HSE06 run on Sr2ZrO2Te2 in I4/mmm finished: cell volume per atom = 23 Å³ per atom
r2SCAN run on trigonal Ga2Al2NP3 in P3m1, +3% axial strain along [0001] at fixed cross-section finished: strain energy Es = 10.87 meV per atom, uniaxial stress σ (positive in tension) = 6.428 GPa
PBEsol run on monoclinic Co3PdNi4 in C2/m, at p = 2.5 GPa finished: density of electronic states g(E) within roughly 0.2 eV on either side of the Fermi level = 1.117 states/eV per atom, degree of spin polarisation around EF = -71.77 %, largest on-site spin moment = 1.713 Bohr magnetons
r²SCAN+D3(BJ) run on triclinic C18H12ClN3O3 in P-1 (remark: doubtful: the cell isn't fully relaxed) finished: cell volume per atom = 10 Å³ per atom; vs lab value: volume 10.51 Å³/atom (293 K, diffraction)
r²SCAN+D3(BJ) run on monoclinic LiCdI3 in C2/m (remark: doubtful) finished: hole effective mass (harmonic mean over directions) = 0.833 m0
HSE06 run on trigonal PbGeSeO6 in P312, -0.75% strain applied along the [0001] axis finished: unit cell dimension a = 4.917 Å, cell length c = 5.476 Å, ρ = 6.586 g/cm3, mean NN distance = 1.891 Å, shortest center-to-vertex distance in the Pb coordination polyhedron = 2.546 Å, distance from Pb to its farthest first-shell neighbor = 2.546 Å
MACE-MPA-0+D3(BJ) (machine-learned potential) run on monoclinic SnGe5Se12 in C2, +2% strain applied along the [100] axis finished: strain energy Es = 1.230 meV per atom, uniaxial stress σ (positive in tension) = 0.692 GPa
PET-OMAD-S+D3(BJ) (machine-learned potential) run on monoclinic SeBr3 in Cm finished: ΔHf = -0.4 eV per atom
r2SCAN run on rhombohedral ordered Ca3Mo0.5W1.5O9 in R3 finished: theoretical energy band gap = 3.4 eV
r2SCAN run on orthorhombic Ti3TaCo4Ge4 in Pmm2 finished: theoretical energy band gap = 0.0 eV
r2SCAN run on FeRh4AuGa2 in P4/mmm finished: density of electronic states g(E) within roughly 0.2 eV on either side of the Fermi level = 0.571 states/eV per atom, degree of spin polarisation around EF = -23.77 %, largest on-site spin moment = 3.381 Bohr magnetons, orbital magnetic moment of the most magnetic element = 0.056 Bohr magnetons
MACE-MPA-0 (machine-learned potential) run on cubic Ti7AlN2 in Fm-3m (remark: without LO-TO splitting) finished: ω_max(Γ) = 539 cm⁻¹
HSE06 run on SrSnN2O8 in C2/m finished: CBM effective mass = 0.69 m0
HSE06 run on B2 NiMn in Pm-3m, biaxially strained by +1% in the (001) plane finished: density of electronic states g(E) within roughly 0.2 eV on either side of the Fermi level = 0.125 states/eV per atom, degree of spin polarisation around EF = 99.99 %, largest on-site spin moment = 3.992 Bohr magnetons
HSE12s run on rhombohedral SrCo3 in R-3m finished: density of electronic states g(E) within roughly 0.2 eV on either side of the Fermi level = 0.365 states/eV per atom, degree of spin polarisation around EF = -9.56 %, largest on-site spin moment = 2.084 Bohr magnetons
r2SCAN run on rhombohedral ScNiCr2O6 in R3, -3.6% strain applied along the [11-20] axis finished: net magnetic moment μ = 0.3 Bohr magnetons per atom
PET-OMAD-S (machine-learned potential) run on MgPb2Sn2S5 in R3m finished: incompressibility = 59 GPa
MACE-MPA-0 (machine-learned potential) run on tetragonal CsBaP in P4/nmm finished: lowest ω_opt(Γ) (< 0 if imaginary) = 44.10 cm⁻¹
HSE06 run on hexagonal LaNi2Ga in P63/mmc finished: incompressibility = 89 GPa
MACE-MPA-0 (machine-learned potential) run on B5AlN4As2 in R3 (remark: without LO-TO splitting) finished: ω_max(Γ) = 765 cm⁻¹
SOGGA run on LaLi3Al2 in P6/mmm, -0.5% uniaxial strain along [11-20] (remark: doubtful: the cells may differ in a second way, such as a distortion that only some of them made, so their differences needn't come from the stated change) finished: density of electronic states g(E) within roughly 0.2 eV on either side of the Fermi level = 0.725 states/eV per atom
rev-vdW-DF2 run on rhombohedral Ge3SbO4F3 in R3 finished: theoretical energy band gap = 2.3 eV
mBEEF run on monoclinic ordered P4Se0.5S2.5 in C2/m (remark: doubtful: it includes the strain energy of another functional's geometry) finished: ΔHf = 0.3 eV per atom
r2SCAN run on tetragonal CaTaO3 in I4/mcm, fixed SrTaO3 cell finished: mean NN distance = 2.148 Å, mean bond length between the Ca site and its 12 nearest neighbours = 2.863 Å